First-principles data

intermetallic ZrIr₂Ga (I4/mmm) was studied in MACE-MPA-0 (machine-learned potential), where its Hill shear modulus equals 75.78 GPa, its VRH Young's modulus equals 203.9 GPa, its C11 equals 283.7 GPa, its C12 equals 196.7 GPa, its C13 equals 186.8 GPa and its C33 equals 275.1 GPa. Within PBEsol, hexagonal close-packed Ti (+2% [0001] uniaxial strain, lateral dimensions fixed) is found to have an electronic density of states near the Fermi level (within about 0.2 eV) of 1.154 states/eV per atom, a mean Fermi speed of 2.652 10⁵ m/s, a free-carrier plasma energy averaged over all directions of 3.790 eV, an intraband plasma frequency ωp (E ∥ ab) of 3.707 eV, an intraband plasma energy for polarisation parallel to the c axis of 3.951 eV and a bulk resistivity × MFP, directional mean of 11.82 10⁻¹⁶ Ω m². When unstrained Ti (P63/mmc) is measured, the plasma energy is 2.52 eV (Drude fit by eye to infrared optical constants). Within PBEsol, InAl₅Sb₆ (indium aluminum antimonide) (P3m1) is found to have a formation energy of -0.10 eV atom⁻¹. Within PBEsol, intermetallic Sr₂MgCu (P4mm) (cell parameters taken from Sr₂MgAg) is found to have an electronic density of states near the Fermi level (within about 0.2 eV) of 0.578 states/eV per atom, a free-carrier plasma energy averaged over all directions of 3.726 eV, an intraband plasma frequency ωp (E ∥ ab) of 3.643 eV, an intraband plasma energy for polarisation parallel to the c axis of 3.887 eV, a bulk resistivity × MFP, directional mean of 20.09 10⁻¹⁶ Ω m² and a (ρλ)_ab of 21.84 10⁻¹⁶ Ω m². AgHS (Aem2) (biaxially strained by +0.75% in the (100) plane) was studied in LC-ωPBE, where its theoretical electronic band gap equals 7.95 eV. CoPdO₂ delafossite (uniaxial strain ∥ [0001]: +0.5%) was studied in PBEsol, where its theoretical electronic band gap equals 0.00 eV. As measured, unstrained CoPdO2 (delafossite, R-3m) has a band gap of 0 eV (metallic, no gap). Within r2SCAN+D3(BJ), InLaSeS (Pm) is found to have an electron effective mass m* of 0.60 mₑ. Hf₃TaN₄ (hafnium tantalum nitride) (Pmm2) was studied in r2SCAN, where its a equals 3.094 Å, its unit cell dimension b equals 5.455 Å, its unit cell dimension c equals 5.366 Å, its ρ_calc equals 14.17 g/cm3, its average nearest-neighbor distance equals 2.234 Å and its smallest first-neighbour distance of hafnium equals 2.246 Å.